Crystal, Symmetry, System, observed, Theory, Cell volume per atom [Å³/atom]
ordered NbAs0.125P0.875, #35, at 3 GPa, -, DFT (r2SCAN), 16
CaMgPO4F, C2/c, -, -, DFT (PBEsol), 11
ZnBeSe2, #33, at 6 GPa, -, DFT (r2SCAN), 18
NaCaAsO4, I-4, -, "NaCaAsO4 (Pnma): volume 14.32 Å³/atom (173 K, diffraction)", SevenNet-0 (machine-learned potential), 18
HgLiFrSe2, #119, -, -, DFT (PBEsol), 28
AlZn3Pt4, #139, -, -, hybrid DFT (HSE06), 14
AlNbTi2C2, #186, -, -, r2SCAN+SOC, 13
ZrRuRhGa, F-43m, -, -, DFT (r2SCAN), 15
CuKF2, #122, -, -, rev-vdW-DF2, 16
Mg3ScLuLa, #139, -, -, HISS, 27
wurtzite MgTe, -, -2% [11-20] uniaxial strain, unstrained MgTe (P63mc): volume 33.00 Å³/atom (diffraction), PET-MAD-S 1.6 (machine-learned potential), 34
ordered Ba2Sb0.5As0.5, #123, -, -, DFT (PBEsol), 41